Calculations on Ga<sub>3</sub>AlAs<sub>2</sub>Sb<sub>2</sub> [Pmm2, no. 25] with LDA (remark: doubtful: it includes the strain energy of another functional's geometry) yield a ΔE<sub>f</sub> of -0.21 eV/atom. With HISS+SOC, we obtain for La<sub>2</sub>AuGe [Fm-3m, no. 225] a DOS within ~0.2 eV of E<sub>F</sub> of 0.957 states/eV per atom and an average v<sub>F</sub> of 2.731 10⁵ m/s. Calculations on Cu<sub>4</sub>TiSe<sub>4</sub> [I-42m, no. 121] with PET-OMat-S (machine-learned potential) yield a ΔE<sub>f</sub> of -0.48 eV/atom. With M05-2X, we obtain for θ-Al<sub>2</sub>O<sub>3</sub> (-1.5% uniaxial strain along [010]) a calculated min. direct gap of 10.66 eV. Measurements on unstrained Al2O3 (R-3c) find a band gap of 8.8 eV. With GGA-PBEsol, we obtain for InGa<sub>2</sub>AlAs<sub>4</sub> [C2/m, no. 12] a volume per atom of 19.7 Å³/atom. With r2SCAN+SOC, we obtain for LuTe [P4/nmm] a DOS within ~0.2 eV of E<sub>F</sub> of 0.504 states/eV per atom and an average v<sub>F</sub> of 4.874 10⁵ m/s. With GGA-PBEsol, we obtain for InZn [Pmmn, no. 59] a density ρ of 7.360 g/cm³, an average distance from each atom to its closest neighbor of 2.816 Å, a unit cell dimension c of 4.603 Å and a mean Zn-site bond distance (CN = 12) of 3.089 Å. With rev-vdW-DF2, we obtain for Zr3Se4Te2 [P-3m1] (remark: without LO-TO splitting) a highest Γ-point phonon frequency of 247 cm^-1. Calculations on NbVIr2 [P4/mmm] with HSE yield a DOS within ~0.2 eV of E<sub>F</sub> of 0.692 states/eV per atom and an average v<sub>F</sub> of 4.620 10⁵ m/s. With SOGGA11, we obtain for CaO2 [C2/c] (+3% uniaxial strain along [010]) a calculated min. direct gap of 3.430 eV. With r²SCAN, we obtain for AgAlSnTe3S [P1] a ΔE<sub>f</sub> of -0.42 eV/atom. Calculations on Cd<sub>5</sub>HgO<sub>6</sub> [C2/m, no. 12] with GGA-PBEsol yield a min. optical phonon freq. at Γ (imag. as negative) of 81.40 cm^-1. Calculations on PtSSe [Pmn2<sub>1</sub>, no. 31] with r2SCAN+rVV10 yield a volume per atom of 20.6 Å³/atom. With PET-MAD-S 1.6 (machine-learned potential), we obtain for B6NP5 [P3m1] a volume per atom of 10.8 Å³/atom. With MS-B86bl, we obtain for MgHg4Se2Te3 [I-4m2] a calculated VBM–CBM gap of 0.00 eV. Calculations on CoPtF<sub>6</sub> [R-3, no. 148] (+1.6% biaxial strain in the (10-10) plane) with SevenNet-l3i5 (machine-learned potential) (remark: without LO-TO splitting) yield a highest Γ-point phonon frequency of 568 cm^-1. Calculations on MnNi<sub>2</sub>O<sub>6</sub> [P-31m, no. 162] with r2SCAN+rVV10 yield a highest zone-center phonon frequency of the computed cell of 651.6 cm^-1 and a largest on-site spin moment of 2.622 μ_B. With HSE, we obtain for WTi3C4 [Amm2] a ΔE<sub>f</sub> of -0.15 eV/atom. With LDA, we obtain for ordered Zr<sub>0.5</sub>Ti<sub>0.5</sub>S<sub>2</sub> [P2/m, no. 10] a volume per atom of 19.1 Å³/atom. With r²SCAN, we obtain for BaSrCa<sub>2</sub>O<sub>2</sub>S<sub>2</sub> [P3m1, no. 156] (on the lattice of BaSrCd2O2S2) a static dielectric constant κ of 8.1. With r²SCAN, we obtain for CsKLi4LaAcAs4 [Cm] a ΔE<sub>f</sub> of -1.07 eV/atom. Calculations on CaPtWO<sub>6</sub> [P312, no. 149] with vdW-DF-C09 yield a calculated min. direct gap of 1.957 eV. Calculations on YNiHgGe<sub>2</sub> [I-4m2, no. 119] with MACE-MPA-0 (machine-learned potential) (remark: without LO-TO splitting) yield a highest Γ-point phonon frequency of 234 cm^-1. Calculations on CaYTeSe [R3m, no. 160] with r²SCAN yield a volume per atom of 27.5 Å³/atom. Calculations on CdZn3Se2STe [Cm] with vdW-DF3-opt1 yield a harmonic mean of the directional hole effective masses of 0.216 m_e. Calculations on NaCsTa<sub>2</sub>S<sub>4</sub> [P-3m1, no. 164] with PET-MAD-S 1.6 (machine-learned potential) yield an elastic constant C<sub>44</sub> of 39.58 GPa, a Poisson's ratio (Voigt–Reuss–Hill average) of 0.241, a polycrystalline P-wave velocity of 4.609 km s⁻¹, a v<sub>t</sub> (polycrystal) of 2.694 km s⁻¹ and an elastic Debye temperature θ<sub>D</sub> of 327.2 K. Calculations on half-Heusler YPdSb [F-43m, no. 216] (-1.2% biaxial strain in the (001) plane) with GGA-PBEsol yield a volume per atom of 22.7 Å³/atom. With QSGW, we obtain for LiCaAs [P6<sub>3</sub>/mmc, no. 194] (on the lattice of LiSrAs) a calculated min. direct gap of 2.243 eV. Calculations on Sr<sub>2</sub>ScAuO<sub>6</sub> [Fm-3m, no. 225] with MACE-MPA-0 (machine-learned potential) yield a min. optical phonon freq. at Γ (imag. as negative) of -138.3 cm^-1. With SevenNet-l3i5+D3(BJ) (machine-learned potential), we obtain for Zn<sub>2</sub>Al<sub>2</sub>Se<sub>5</sub> [P-3m1, no. 164] a min. optical phonon freq. at Γ (imag. as negative) of -73.77 cm^-1. Calculations on Hf5Ni [P4/mmm] with GGA-PBEsol (remark: without LO-TO splitting) yield a highest Γ-point phonon frequency of 147 cm^-1. With r²SCAN, we obtain for Ba<sub>2</sub>LaBiO<sub>6</sub> [R-3, no. 148] a static dielectric constant κ of 26.5.